{"compound": "tetragonal Ba1 Ca1 Hf2 O6", "space_group": "P4/mmm", "method": "r²SCAN", "elastic constant C33 [GPa]": 357.1, "elastic constant C44 [GPa]": 71.21, "Poisson's ratio (Hill average)": 0.265, "longitudinal speed of sound in a polycrystal [km/s]": 6.369, "transverse speed of sound in a polycrystal [km/s]": 3.604, "elastic Debye temperature [K]": 494.2}
{"compound": "rhombohedral C1 Si1 Ta1 Ti1", "space_group": "R3m", "system": "under 6 GPa pressure", "method": "DFT-LDA", "density of states within about 0.2 eV of the Fermi level [states/eV per atom]": 0.570, "mean Fermi velocity [10⁵ m/s]": 4.459}
{"compound": "trigonal Cd1 Mg3 Se6 Zn2", "space_group": "P3m1", "method": "GGA-PBEsol", "calculated smallest direct gap [eV]": 1.218}
{"compound": "Ca3CTe", "space_group": "Pm-3m", "system": "-1.5% uniaxial strain along [001]", "method": "RPBE", "energy relative to the unstrained cell [meV/atom]": 1.714, "uniaxial stress, positive in tension [GPa]": -1.410}
{"compound": "wurtzite Si0.5Ge0.5", "space_group": "P6_3mc", "system": "+1% equibiaxial strain in (0001)", "method": "GGA-PBEsol", "remark": "without LO-TO splitting", "highest zone-center phonon [cm⁻¹]": 401, "experiment": "Si0.5Ge0.5 (diamond-type random alloy, Fd-3m): highest zone-centre phonon 490 cm⁻¹ (film, 300 K, Raman scattering)"}
{"compound": "Mn1 P1 Te3", "system": "freestanding sheet", "method": "r²SCAN", "magnetic moment [μB per atom]": 0.99}
{"compound": "tetragonal C1 Cd4 F4", "space_group": "I4/mmm", "method": "GGA-PBE", "electron effective mass [electron masses]": 0.20}
{"compound": "monoclinic Al2 Be2 Pd1 Zn1", "space_group": "Pm", "method": "PET-OMat-S (machine-learned potential)", "volume [Å³ per atom]": 14.5}
{"compound": "rhombohedral Al2 Ba1 Hf1 O6", "space_group": "R32", "method": "GGA-PBEsol", "volume [Å³ per atom]": 10.8}
{"compound": "half-Heusler ScPtSb", "space_group": "F-43m", "method": "r²SCAN", "volume [Å³ per atom]": 21.4}
{"compound": "trigonal Ge2 Se3 Sn1", "space_group": "P-3m1", "system": "+2% equibiaxial strain in (0001)", "method": "GGA-PBEsol", "energy relative to the unstrained cell [meV/atom]": 5.596, "mean in-plane stress, positive in tension [GPa]": 1.905}
{"compound": "rhombohedral As2 Ga1 In3 P2", "space_group": "R3m", "method": "GGA-PBE", "density [g/cm³]": 4.887, "mean distance to the nearest neighbour [Å]": 2.544, "lattice constant a [Å]": 4.216, "lattice constant c [Å]": 41.45, "mean distance from the P site to its 4 nearest neighbours [Å]": 2.538}
{"compound": "GeSe", "system": "sheet, +2% biaxial strain in its plane", "method": "GGA-PBE", "calculated band gap [eV]": 1.26}
{"compound": "trigonal C1 Hf1 N5 Nb5", "space_group": "P3m1", "system": "under 12 GPa pressure", "method": "GGA-PBE", "calculated band gap [eV]": 0.00}
{"compound": "trigonal Cd3 S4 Se2 Zn3", "space_group": "P3m1", "system": "-1% equibiaxial strain in (0001)", "method": "PET-MAD-S 1.6 (machine-learned potential)", "volume [Å³ per atom]": 23.1}
{"compound": "trigonal S1 Se5 Sn2 Ti1", "space_group": "P3m1", "method": "PBE+D3(BJ)", "calculated band gap [eV]": 0.00}